* NiAl₁₋ₓScₓ (x = 0.767) (Pm-3m, #221), random alloy: r2SCAN E_f -0.49 eV atom⁻¹
* Ge0.25Ir0.75O2 (P42/mnm), random alloy: r2SCAN (remark: Its Ir was calculated without spin, though such an ion may have a moment. In our three tests the state with spin was the lower, so these values may be a wrong state's) E_f -1.14 eV atom⁻¹
* Pt0.857Mo0.143S2 (P-3m1), random alloy: r2SCAN+rVV10 E_f -0.45 eV atom⁻¹
* C₄H₅CdN₃O₆ (P2₁/c, #14): r2SCAN+rVV10 E_f -0.79 eV atom⁻¹
* AlₓGa₁₋ₓN (x = 0.25) (P6₃mc, #186), random alloy: r2SCAN E_f -0.90 eV atom⁻¹
* HfₓCr₁₋ₓO₂ (x = 0.625) (P2₁/c, #14), random alloy: r2SCAN E_f -3.06 eV atom⁻¹
* NaCuTiS3 (Pnma): r2SCAN E_f -1.25 eV atom⁻¹
* Ca4Bi1.467Sb0.533O (I4/mmm), random alloy: r2SCAN+rVV10 E_f -1.79 eV atom⁻¹
* NbS₀.₇₅Se₂.₂₅ (P2₁/m, #11), random alloy: r2SCAN+rVV10 E_f -0.84 eV atom⁻¹
* Nb2.429Hf2.571Te4 (I4/m), random alloy: r2SCAN E_f -0.60 eV atom⁻¹
* CrₓTi₁₋ₓN (x = 0.25) (Fm-3m, #225), random alloy: r2SCAN E_f -1.64 eV atom⁻¹
* Ni₀.₇₅Cu₂.₂₅Pt (Pm-3m, #221), random alloy: r2SCAN E_f -0.11 eV atom⁻¹
* beta-Ga2O3 (C2/m): r2SCAN E_f -2.09 eV atom⁻¹; vs experiment: formation enthalpy = -1089 kJ/mol, or -2.258 eV/atom (298 K, Kubaschewski thermochemical tables)
* Sr0.25Ba0.75NbO3 (Pm-3m), random alloy: r2SCAN E_f -3.11 eV atom⁻¹
* Mn2Cl3F (C2/m): r2SCAN+U+rVV10 E_f -1.92 eV atom⁻¹
* CuGaₓB₁₋ₓS₂ (x = 0.25) (I-42d, #122), random alloy: r2SCAN E_f -0.48 eV atom⁻¹